[HSE06] MgSnN2 (R3m): calculated E_gap = 0.7 eV; vs experiment: MgSnN2 (alloy, Fm-3m): band gap 2.3 eV
[PBE+D3(BJ)] trigonal VS2 (#164), on the lattice of HfS2: calculated E_gap = 0.0 eV
[PBE0] rock-salt CaSe (#225), +1.2% uniaxial strain along [111]: calculated E_gap = 3.7 eV; vs experiment: unstrained CaSe (NaCl type, Fm-3m): band gap 3.85 eV (single crystal, 2 K, indirect, X conduction band to Gamma valence band)
[LAK] rhombohedral Pb2InCsF6 (#146): calculated E_gap = 3.6 eV